Task: estimate the r2SCAN result for cubic InPd (Pm-3m, No. 221).
Answer: V/N 17.4 A^3/atom

Task: estimate the SevenNet-0 (machine-learned potential) result for hcp Li (P63/mmc).
Answer: V/N 20.1 A^3/atom
Experiment gives it a volume of 21.34 Å³/atom (78 K, diffraction).

Task: estimate the PBE+D3 result for zinc blende aluminium arsenide.
Answer: V/N 23.1 A^3/atom
Measurements on it find a volume of 22.67 Å³/atom (diffraction).

Q: What does PBEsol give for trigonal GaIn2P3 (P3m1, No. 156)?
A: The V/N is 23.6 A^3/atom.

Q: What does PBEsol give for rhombohedral AlInN2 (R3m, No. 160) (+3% isotropic strain within the (0001) plane)?
A: The V/N is 13.5 A^3/atom.

Q: What does PBE give for orthorhombic O8Sn3W (Immm, No. 71)?
A: The V/N is 12.8 A^3/atom.

Task: estimate the PET-OMAD-S (machine-learned potential) result for cubic Cu3Rh (Pm-3m, No. 221).
Answer: V/N 12.0 A^3/atom

Task: estimate the r2SCAN result for sphalerite-type cadmium(II) selenide.
Answer: V/N 28.9 A^3/atom
Experiment gives CdSe (P63mc) a volume of 28.05 Å³/atom (diffraction).

Q: What does PBEsol give for CsNiCl3-type cesium cadmium tribromide?
A: The V/N is 33.8 A^3/atom.
As measured, CsCdBr3 (P63mc) has a volume of 34.87 Å³/atom (293 K, diffraction).

Task: estimate the PBEsol result for alpha-aluminium.
Answer: V/N 16.2 A^3/atom
In experiments on it, the volume is 16.41 Å³/atom (diffraction).

Task: estimate the PET-OMat-S (machine-learned potential) result for hexagonal Ga2Ti (P6/mmm, No. 191).
Answer: V/N 16.0 A^3/atom

Q: What does optB88-vdW give for blue gold (AuIn2)?
A: The V/N is 25.2 A^3/atom.
In the lab, it shows a volume of 22.91 Å³/atom (diffraction).